Computed values

L12 ZrIr3; PET-OMat-S (machine-learned potential); shear modulus (Hill average) 154.4 GPa; Young's modulus (Hill average) 386.9 GPa; elastic constant C11 400.6 GPa; elastic constant C12 191.0 GPa; elastic constant C44 200.1 GPa; Poisson's ratio (Hill average) 0.253
InGaP2 in P-4m2, at the lattice parameters of InGaAs2; PW91; lowest optical phonon at the zone centre (negative if imaginary) 80.67 cm⁻¹
t-HfO2, uniaxially strained by +1.2% along [001]; PBEsol; calculated band gap 4.65 eV; vs measured: unstrained HfO2 (phase not stated): band gap = 5.65 eV (indirect)
spinel CdAl2O4 in Fd-3m; WC; volume 10.6 Å³/atom
MoRhIr2 in P3m1; vdW-DF-cx; density of states within about 0.2 eV of the Fermi level 0.904 states/eV per atom; mean Fermi velocity 4.503 10⁵ m/s
2H-SiC in P63mc, -1.5% uniaxial strain along [11-20], other dimensions held; GW (G₀W₀@PBE); calculated band gap 2.98 eV; vs measured: unstrained SiC (2H, P63mc): band gap = 3.3 eV
ScCrSi3 in Cmmm; PBE; largest spin moment on one atom 1.080 μB
HfTi3Si4 in P21/m; PBE; volume 15.6 Å³/atom
HfTiN2 in C2/m, under biaxial strain of +1.5% in the (100) plane; PBEsol; calculated band gap 0.00 eV
TiVO4, 2D sheet; PBEsol; formation energy -2.55 eV/atom
beta′-AgMg; PET-OMAD-S (machine-learned potential); shear modulus (Hill average) 27.14 GPa; Young's modulus (Hill average) 71.73 GPa; elastic constant C11 80.31 GPa; elastic constant C12 60.41 GPa; elastic constant C44 51.66 GPa; Poisson's ratio (Hill average) 0.322; vs measured: C11 = 85.35 GPa (beta', single crystal, 200 K), C12 = 57.65 GPa (beta', single crystal, 200 K), C44 = 47.55 GPa (single crystal, 300 K, ultrasonic pulse-echo)
Al2PAs in P-4m2, sheared by +1.8% between the [100] and [001] axes; PET-MAD-S 1.6 (machine-learned potential); lowest optical phonon at the zone centre (negative if imaginary) 127.6 cm⁻¹